{"compound": "AgPtNiZn", "space_group": "I-4m2", "method": "HSE12", "calculated band gap [eV]": 0.00}
{"compound": "Lu3InC2F4", "space_group": "Cm", "method": "HSE06", "calculated band gap [eV]": 2.32}
{"compound": "InGa3P3Sb", "space_group": "Pm", "system": "+2.25% shear strain between [010] and [100]", "method": "HSE06", "calculated band gap [eV]": 0.54}
{"compound": "SrMgAl4", "space_group": "P6/mmm", "system": "uniaxially strained by -1% along [11-20]", "method": "rVV10", "calculated band gap [eV]": 0.00}
{"compound": "LuIn2Te2S2", "space_group": "Cm", "method": "HSE06", "calculated band gap [eV]": 0.00}
{"compound": "YAgS2", "space_group": "P-421m", "system": "constrained to the YAgSe2 lattice", "method": "DD-r2SCANH", "calculated band gap [eV]": 2.58}
{"compound": "Na2LiRhH6", "space_group": "P-3m1", "system": "(0001) plane strained biaxially by +1.6%", "method": "PBEsol+DMFT", "calculated band gap [eV]": 2.86}
{"compound": "LaScCN2O2", "space_group": "P3m1", "method": "r2SCAN+rVV10", "calculated band gap [eV]": 3.64}
{"compound": "Zn2SnSiAs4", "space_group": "I-42m", "system": "(001) plane strained biaxially by -1.6%", "method": "PBEsol", "remark": "doubtful: the gap is so narrow that the bands may be crossed or inverted", "calculated band gap [eV]": 0.08}
{"compound": "CdO", "space_group": "R3m", "method": "r2SCAN", "remark": "doubtful: the gap is so narrow that the bands may be crossed or inverted", "calculated band gap [eV]": 0.10, "lab value": "CdO (rock-salt, Fm-3m): band gap = 0.8 eV (298 K, indirect)"}
{"compound": "Pt3Zn2Sb", "space_group": "P-3m1", "system": "on the lattice of Rh3Zn2Sb", "method": "HSE06", "calculated band gap [eV]": 0.00}
{"compound": "indium gallium zinc oxide (InGaZnO4)", "space_group": "R3m", "system": "uniaxially strained by -2% along [0001]", "method": "HSE06", "calculated band gap [eV]": 3.09, "lab value": "unstrained InGaZnO4 (R-3m): band gap = 3.27 eV (powder, optical gap)"}